Within DFT (PBEsol), Ni6PSn2 (P-62m) is found to have an enthalpy of formation of -0.3 eV/atom.
The (0001) face of hcp Co (15.9 Å thin film) was studied in PET-OMat-S (machine-learned potential), where its surface energy equals 2.1 J/m2. As measured, Co (β (HCP), P63/mmc) has a mean surface energy of 2.1 J/m².
The (110) surface of CsRbFCl (P4mm) (9.5 Å film) was studied in DFT (PBE), where its surface energy equals 0.1 J/m2.
A neutral W interstitial in WO3 (P4/nmm) (32-atom cell) was studied in DFT (PBEsol) (remark: doubtful: the moment doesn't fit the electron count, so bands are partly filled on this k-mesh), where its net spin magnetisation per cell equals 2.816 μB and its highest spin moment of any atom equals 1.902 μB.
Within DFT (PBE), the (0 1 0) face of WMo3 (Cmmm) (8.9 Å thin film) is found to have a surface energy of 2.9 J/m2.
Within r2SCAN meta-GGA, a sheet of Sb8PTe11 (remark: doubtful) is found to have a highest spin moment of any atom of 0.022 μB.
wurtzite BP (P63mc) was studied in GFN1-xTB (tight binding), where its V/N equals 12 Å3/atom. As measured, BP (F-43m) has a volume of 11.77 Å³/atom (diffraction).
Within DFT (PBEsol), Pb2SeTe (P-1) is found to have a lattice constant a of 4.434 Å, a unit-cell parameter b of 7.661 Å and a unit-cell parameter c of 7.690 Å.
The (1 1 0) face of cubic BAs (20.4 Å thin film) was studied in r2SCAN+D3(BJ) (remark: doubtful: it includes the strain energy of another functional's geometry), where its surface energy equals 1.8 J/m2.
K3NaTeSeO6 (P3) was studied in WC, where its V/N equals 18 Å3/atom.
The (11-20) surface of RuIr (P-6m2) (8.2 Å film) was studied in DFT (PBE), where its work function Φ equals 4.7 eV.
Within DFT (PBEsol), the (1 1 0) face of α′-CoFe (4.0 Å thin film) is found to have a surface energy of 2.6 J/m2.
Within r2SCAN meta-GGA, Si4GeC3 (P-43m) is found to have a theoretical density of 3.627 g cm⁻³, a nearest-neighbor distance averaged over all atoms of 1.995 Å, a lattice constant a of 4.660 Å, an average distance from C to its 4 nearest neighbors of 1.966 Å and an average distance from Ge to its 4 nearest neighbors of 2.195 Å.
Within PBEsol+D3(BJ), a sheet of AlOF (Pmmn) (2L) is found to have an electron affinity (EA) of 2.4 eV.
The (0001) face of SnGe (R-3m) (H-terminated 21.5 Å slab) was studied in DFT (PBEsol) (remark: doubtful: it includes the strain energy of another functional's geometry), where its surface energy referenced to the bulk and molecular H2 equals 0.409 J/m2.
Within PW91, a (10-10) film of SnCu (around 7 angstroms thick, outermost tin swapped out for bismuth) is found to have a calculated band gap of 0.0 eV.
Pt3PdBi8 (R-3) was studied in PET-OMat-S (machine-learned potential) (remark: without LO-TO splitting), where its top zone-centre optical mode equals 137 cm^-1.
Within HSE06@PBE, the (1 1 0) face of NaC (I41/acd) (9.6 Å thin film) is found to have a calculated minimum direct band gap of 4.572 eV.
A substitutional antimony impurity at the germanium site in SiGe (P-6m2) (+0.8% biaxial strain in the (0001) plane, 1/18 doping) was studied in SevenNet-l3i5 (machine-learned potential), where its substitutional energy equals 0.6 eV.
Within DFT (PBE), a substitutional selenium impurity at the nitrogen site (site 3 of 4) in Si2GeN4 (P21/m) (1/16 substitution) is found to have a net spin magnetisation per cell of 1 μB and a highest spin moment of any atom of 0.263 μB.
VRuN (I-4m2) was studied in r2SCAN meta-GGA, where its average DOS within approximately ±0.2 eV of the Fermi level equals 0.796 states/eV per atom.
Ti2TaNbB8 (Pmmm) was studied in revTPSS, where its average DOS within approximately ±0.4 eV of the Fermi level equals 0.245 states/eV per atom.
Within DFT-LDA, a substitutional zinc impurity at the gallium site in ScInGa2O6 (P-3m1) (1/6 substitution) is found to have a net spin magnetisation per cell of 1 μB and a highest spin moment of any atom of 0.244 μB.
A substitutional gallium impurity at the zinc site in MgZnTe2 (P-4m2) (1/8 substitution) was studied in MACE-MPA-0 (machine-learned potential), where its substitutional energy equals 0.7 eV.
Y2HfZrO7 (Imma) was studied in DFT (PBE), where its average distance from Zr to its 6 nearest neighbors equals 2.092 Å.
The (1 1 0) face of 3C-SiC (F-43m) (H-terminated 9.3 Å slab) was studied in DFT (PBE), where its electron affinity (EA) equals 3.1 eV.
A sheet of Mo2S3Se (Pm) (layer number N = 1) was studied in DFT-LDA (remark: doubtful), where its electron affinity (EA) equals 3.9 eV.
Within RPBE, N substituting for O in RbCuO (I4/mmm) (25% N) is found to have a calculated largest gap near E_F of 0.565 eV and a calculated gap between the highest occupied and lowest unoccupied levels of 0.379 eV.
Within rev-vdW-DF2, a sheet of Ni2P2As3F3 (Cm) (2 layers) is found to have a nearest-neighbor distance averaged over all atoms of 1.997 Å, a thickness between the outermost atoms of 10.39 Å and an average layer-to-layer distance of 6.675 Å.
Within CHGNet 0.3.0 (machine-learned potential), the (1 1 0) face of IrCoAl2 (P4/mmm) (4.1 Å thin film) is found to have a surface energy of 1.2 J/m2.
Within DFT (PBEsol), the (1 1 0) face of NbTaC2 (P4/mmm) (6.7 Å thin film) is found to have a surface energy of 1.8 J/m2.
Within r2SCAN meta-GGA, a substitutional nitrogen impurity at the carbon site (site 2 of 3) in HfTaNbC3 (Imm2) (16.7% N doping) is found to have an average DOS within approximately ±0.4 eV of the Fermi level of 0.252 states/eV per atom.